Simulation summary

DFT (PBE) gives potarite (PdHg) (space group P4/mmm) (+4.5% biaxial strain in the (001) plane) a lattice constant a of 3.223 angstrom, a unit cell dimension c of 3.514 angstrom, a density of 13.97 g/cm^3, an average nearest-neighbor distance of 2.877 angstrom, a shortest Pd–neighbor distance in the first coordination shell of 2.877 angstrom and a maximum first-shell bond length around palladium of 3.223 angstrom. Measurements on unstrained PdHg (AuCu type, P4/mmm) find a = 3.026, c = 3.702 Å. Measurements on unstrained PdHg (potarite, P4/mmm) find a density of 15.09 g/cm³ (calculated from cell, X-ray).
DFT (PBE) gives ZrNb$_2$Co$_2$Pd$_7$ (space group Pmmn) a lattice constant a of 5.597 angstrom, a b-axis lattice constant of 13.51 angstrom and a unit cell dimension c of 4.839 angstrom.
DFT (PBE) gives cubic perovskite KNiF$_3$ (space group Pm-3m) a lattice constant a of 4.056 angstrom, a density of 3.853 g/cm^3 and an average nearest-neighbor distance of 2.196 angstrom. Experiment gives it a = 4.012 Å and a density of 3.986 g/cm³ (cubic perovskite, 298 K, X-ray density).
DFT (PBE) gives V$_2$Co$_6$P$_3$ (space group Pmmn) a lattice constant a of 3.401 angstrom, a b-axis lattice constant of 12.64 angstrom and a unit cell dimension c of 5.685 angstrom.
DFT (PBEsol) gives Co$_2$PtNiSi$_4$ (space group Pm) a lattice constant a of 5.180 angstrom, a b-axis lattice constant of 3.318 angstrom, a unit cell dimension c of 5.802 angstrom, a density of 8.059 g/cm^3, an average nearest-neighbor distance of 2.289 angstrom and a conventional-cell β of 90.23 deg.
rev-vdW-DF2 predicts that WTiS$_3$Se (space group P3m1) (under 4.5 GPa pressure) has a lattice constant a of 3.262 angstrom, a unit cell dimension c of 11.43 angstrom, a density of 6.419 g/cm^3, an average nearest-neighbor distance of 2.424 angstrom, a shortest S–neighbor distance in the first coordination shell of 2.386 angstrom and a maximum first-shell bond length around sulfur of 2.413 angstrom.
PBE+U gives K$_2$CoMnF$_8$ (space group P2$_1$/c) a lattice constant a of 5.870 angstrom, a b-axis lattice constant of 7.732 angstrom, a unit cell dimension c of 7.739 angstrom and a conventional-cell β of 90.00 deg.
PBE+U predicts that GdMn$_4$In$_4$Al$_4$ (space group I4/mmm) has a lattice constant a of 9.237 angstrom and a unit cell dimension c of 5.409 angstrom.
DFT (PBEsol) predicts that WTiSi$_2$ (space group Imm2) has a lattice constant a of 3.086 angstrom, a b-axis lattice constant of 7.842 angstrom, a unit cell dimension c of 4.768 angstrom, a density of 8.285 g/cm^3, an average nearest-neighbor distance of 2.565 angstrom and a shortest W–neighbor distance in the first coordination shell of 2.562 angstrom.
DFT (PBE) gives CeSi (space group Pnma) (-2% uniaxial strain along [010]) a lattice constant a of 8.259 angstrom, a b-axis lattice constant of 3.811 angstrom, a unit cell dimension c of 5.857 angstrom, a density of 6.060 g/cm^3, an average nearest-neighbor distance of 2.738 angstrom and a shortest Ce–neighbor distance in the first coordination shell of 3.024 angstrom. When CeSi (Pnma) is measured, a = 8.301, b = 3.966, c = 5.965 Å (295 K, neutron powder diffraction, on the paper's own axes). When unstrained CeSi (Pnma) is measured, the density is 5.694 g/cm³ (X-ray).
r2SCAN+rVV10 gives WMo3Te8 (space group Imm2) (at 6 GPa) a lattice constant a of 3.461 angstrom, a b-axis lattice constant of 26.75 angstrom, a unit cell dimension c of 5.995 angstrom, a density of 8.928 g/cm^3, an average nearest-neighbor distance of 2.694 angstrom and a shortest W–neighbor distance in the first coordination shell of 2.696 angstrom.
DFT-LDA gives Ag$_2$Se (space group Pn-3m) (under 0.5 GPa pressure) a lattice constant a of 5.502 angstrom, a density of 5.877 g/cm^3, an average nearest-neighbor distance of 2.382 angstrom, a shortest Ag–neighbor distance in the first coordination shell of 2.382 angstrom, a maximum first-shell bond length around silver of 2.382 angstrom and a relative volume change of -0.932 %. When Ag2Se (α, orthorhombic, P212121) at ambient pressure is measured, the density is 8.25 g/cm³ (pycnometric).
DFT (PBE) gives CuSn$_4$ (space group Ccce) ((010) plane strained biaxially by -3%) a lattice constant a of 6.217 angstrom, a b-axis lattice constant of 12.39 angstrom, a unit cell dimension c of 6.204 angstrom, a density of 7.481 g/cm^3, an average nearest-neighbor distance of 2.782 angstrom and a shortest Sn–neighbor distance in the first coordination shell of 2.782 angstrom.
DFT (PBE) gives C11b TaNi$_2$ a lattice constant a of 3.176 angstrom, a unit cell dimension c of 7.893 angstrom, a density of 12.44 g/cm^3 and an average nearest-neighbor distance of 2.601 angstrom. Experiment gives TaNi2 (I4/mmm) a = 3.154, c = 7.905 Å (diffraction).
DFT (PBEsol) predicts that TiZrC$_2$ (space group P4/mmm) has a lattice constant a of 3.191 angstrom, a unit cell dimension c of 4.492 angstrom, a density of 5.922 g/cm^3 and an average nearest-neighbor distance of 2.246 angstrom.
PBE+D3(BJ) gives Cd$_2$SbBr (space group P3m1) (under 4 GPa pressure) a lattice constant a of 4.707 angstrom, a unit cell dimension c of 17.10 angstrom, a density of 6.476 g/cm^3, an average nearest-neighbor distance of 2.780 angstrom, a shortest Br–neighbor distance in the first coordination shell of 2.718 angstrom and a maximum first-shell bond length around bromine of 2.974 angstrom.
DFT (PBEsol) predicts that Fe2CoPt3Ni2 (space group Pmm2) (+1.5% biaxial strain in the (001) plane) has a lattice constant a of 3.763 angstrom, a b-axis lattice constant of 3.776 angstrom, a unit cell dimension c of 7.179 angstrom, a density of 14.22 g/cm^3, an average nearest-neighbor distance of 2.581 angstrom and a shortest Pt–neighbor distance in the first coordination shell of 2.567 angstrom.
DFT (PBE) predicts that Sn3Si4Ge7 (space group R3m) (-1.6% biaxial strain in the (0001) plane) has a lattice constant a of 4.078 angstrom, a unit cell dimension c of 71.66 angstrom, a density of 4.715 g/cm^3, an average nearest-neighbor distance of 2.484 angstrom, a shortest Si–neighbor distance in the first coordination shell of 2.410 angstrom and a maximum first-shell bond length around silicon of 2.474 angstrom.
DFT (PBEsol) predicts that InBAsSb (space group R3m) (at 1 GPa) has a lattice constant a of 3.302 angstrom, a unit cell dimension c of 25.97 angstrom, a density of 6.548 g/cm^3, an average nearest-neighbor distance of 2.283 angstrom, a shortest As–neighbor distance in the first coordination shell of 2.017 angstrom and a maximum first-shell bond length around arsenic of 2.017 angstrom.
DFT (PBEsol) gives BaSrZr2O6 (space group Pmm2) a lattice constant a of 4.156 angstrom, a b-axis lattice constant of 8.305 angstrom, a unit cell dimension c of 4.171 angstrom, a density of 5.806 g/cm^3, an average nearest-neighbor distance of 2.212 angstrom and a shortest Sr–neighbor distance in the first coordination shell of 2.732 angstrom.
DFT (PBE) predicts that M'-YTaO$_4$ (uniaxially strained by +2% along [010]) has a lattice constant a of 5.128 angstrom, a b-axis lattice constant of 5.650 angstrom, a unit cell dimension c of 5.314 angstrom, a density of 7.240 g/cm^3, an average nearest-neighbor distance of 1.990 angstrom and a shortest O–neighbor distance in the first coordination shell of 1.889 angstrom. Experimentally, YTaO4 (M' monoclinic, P2/c) has a density of 7.55 g/cm³ (lightly doped phosphor). Experimentally, YTaO4 (P2/c) has a = 5.109, c = 5.296 Å (powder, synchrotron X-ray diffraction, on the paper's own axes).
PBE+D3(BJ) gives IrPtO4 (space group P-3m1) a lattice constant a of 3.144 angstrom, a unit cell dimension c of 8.366 angstrom, a density of 10.46 g/cm^3, an average nearest-neighbor distance of 2.035 angstrom, a shortest O–neighbor distance in the first coordination shell of 2.026 angstrom and a maximum first-shell bond length around oxygen of 2.045 angstrom.
DFT (PBEsol) gives VNiSi (space group F-43m) a lattice constant a of 5.420 angstrom, a density of 5.744 g/cm^3 and an average nearest-neighbor distance of 2.347 angstrom.
DFT (PBEsol) gives CuPt-type InGaP$_2$ (under 3 GPa pressure) a lattice constant a of 3.946 angstrom, a unit cell dimension c of 19.45 angstrom, a density of 4.680 g/cm^3, an average nearest-neighbor distance of 2.373 angstrom, a shortest P–neighbor distance in the first coordination shell of 2.320 angstrom and a maximum first-shell bond length around phosphorus of 2.509 angstrom.